* platinum dibismuthide (PtBi2) (space group P-3m1), started as C2/m: DFT (PBEsol) volume 26.4 Å³/atom [lab value: PtBi2 (Pa-3): volume 25.09 Å³/atom (diffraction)]